First-principles data

A sheet of Ga4TeSe3 (space group P2/m) (2 monolayers) was studied in PBE+D3(BJ), where its valence band maximum below the vacuum level equals 5.40 eV.
A sheet of TiSn4S10 (space group C2/m) (thickness 1 layer) was studied in LAK, where its valence band maximum below the vacuum level equals 6.95 eV.
A sheet of MoSSe (space group Pm) (2 monolayers) was studied in PBE+D3(BJ) (remark: doubtful), where its valence band maximum below the vacuum level equals 5.22 eV.
The (110) face of vacancy-ordered double perovskite cesium hexabromoplatinate (7.5 Å thin film) was studied in PBEsol, where its valence band maximum below the vacuum level equals 6.38 eV.
The (0001) surface of A-type Y2O3 (space group P-3m1) (11.8 Å film) was studied in WC, where its valence band maximum below the vacuum level equals 6.37 eV.
Within r2SCAN+D4, the (11-20) face of Li4AgCuSb2 (space group R3m) (9.2 Å thin film) is found to have a valence band maximum below the vacuum level of 3.50 eV.
Within PBEsol, a (10-10) film of boron nitride (BN) (about 9 Å thick, with indium in place of the outermost boron) is found to have a valence band maximum below the vacuum level of 4.43 eV.
Within HSE06@PBE, the (100) face of Ga2AlAs3 (space group Imm2) (10.0 Å thin film) is found to have a valence band maximum below the vacuum level of 5.45 eV.
In experiments on Ge2SSe (alloy, Pnma), the ionisation energy is 5.6 eV (XPS). Within rev-vdW-DF2, a sheet of Ge2SSe (space group P21/m) (3 layers) is found to have a valence band maximum below the vacuum level of 4.88 eV.
In experiments on SiO2 (amorphous), the ionisation energy is 9.4 eV. The (001) face of low cristobalite (silica) (15.8 Å thin film) was studied in PBE+D3(BJ), where its valence band maximum below the vacuum level equals 8.09 eV.
A sheet of Sb3GaSe2Te4 (space group Cm) (thickness 1 layer) was studied in PBE+D3(BJ) (remark: doubtful), where its valence band maximum below the vacuum level equals 4.62 eV.
The (010) face of HfMoO5 (space group Cm) (3.8 Å thin film) was studied in HSE06@PBE, where its valence band maximum below the vacuum level equals 7.93 eV.
Measurements on CdF2 (Fm-3m) find an ionisation energy of 11.7 eV (photoemission threshold, Ar-sputtered and annealed surface, UPS). The (111) face of cubic cadmium fluoride (15.9 Å thin film) was studied in PBEsol, where its valence band maximum below the vacuum level equals 8.22 eV.
Within HSE06@PBE, the (100) face of silver selenide (Ag2Se) (space group Cmcm) (4.5 Å thin film) is found to have a valence band maximum below the vacuum level of 6.15 eV.
Within PBE+D3(BJ), a sheet of BiAsSeTe2 (space group R3m) (2 monolayers) (remark: doubtful) is found to have a valence band maximum below the vacuum level of 4.97 eV.
As measured, CdTe (F-43m) has an ionisation energy of 5.8 eV. Within LDA, the (11-20) face of wurtzite cadmium telluride (9.2 Å thin film) is found to have a valence band maximum below the vacuum level of 5.62 eV.
Measurements on Cs2SnI6 (Fm-3m) find an ionisation energy of 5.94 eV (powder, 300 K, UPS). Within revPBE, the (111) face of vacancy-ordered double perovskite cesium tin(IV) iodide (20.0 Å thin film) is found to have a valence band maximum below the vacuum level of 5.56 eV.
Within PBE+D4, a sheet of Sb2Te3 (space group R-3m) (3 layers) is found to have a valence band maximum below the vacuum level of 4.58 eV.
The (100) surface of In3GaTe4 (space group I-42m) (8.3 Å film) was studied in PBEsol, where its valence band maximum below the vacuum level equals 4.96 eV.
Experiment gives GaS (P63/mmc) an ionisation energy of 6.5 eV. Within PBE+D3(BJ), a sheet of beta-GaS (space group P63/mmc) (2 layers) is found to have a valence band maximum below the vacuum level of 5.95 eV.
Within r2SCAN+rVV10, the (11-20) face of wurtzite magnesium telluride (13.7 Å thin film) is found to have a valence band maximum below the vacuum level of 6.17 eV.
Within LDA, a (11-20) film of InGaN2 (around 8 Å in thickness, indices relative to the ordered structure's axes, outermost In exchanged for Al) is found to have a valence band maximum below the vacuum level of 5.76 eV.
A sheet of orthorhombic PdS2 (space group Pbca) (4 layers) was studied in rVV10, where its valence band maximum below the vacuum level equals 5.08 eV.
Within PBEsol, the (010) face of AlBN2 (space group Cm) (6.7 Å thin film) is found to have a valence band maximum below the vacuum level of 5.01 eV.
A sheet of indium monosulfide (InS) (space group P63/mmc) (3 monolayers) was studied in PBEsol+D3(BJ), where its valence band maximum below the vacuum level equals 6.00 eV.
Within PBEsol, the (001) surface of clinopyroxene MgGeO3 (space group C2/c) (7.6 Å film) (remark: doubtful: the cells may differ in a second way, such as a distortion that only some of them made, so their differences needn't come from the stated change) is found to have a valence band maximum below the vacuum level of 6.64 eV.
The (001) surface of γ-SnF2 (space group P41212) (8.2 Å film) was studied in PBE, where its valence band maximum below the vacuum level equals 5.80 eV.
A (100) film of SnSiO4 (around 9 Å in thickness, indices relative to the ordered structure's axes, outermost O exchanged for Se) was studied in WC, where its valence band maximum below the vacuum level equals 5.01 eV.
The (100) face of Cd2MgSe3 (space group I-4m2) (10.7 Å thin film) was studied in PBE+D3(BJ), where its valence band maximum below the vacuum level equals 5.79 eV.
The (110) face of TiSnS4 (space group Imma) (7.6 Å thin film) was studied in HSE06, where its valence band maximum below the vacuum level equals 6.73 eV.
A sheet of WMo3SSe7 (space group Cm) (thickness 1 layer) was studied in r2SCAN+D3(BJ) (remark: doubtful), where its valence band maximum below the vacuum level equals 5.62 eV.
Within r2SCAN, a sheet of Sn2S3Se is found to have a valence band maximum below the vacuum level of 6.47 eV.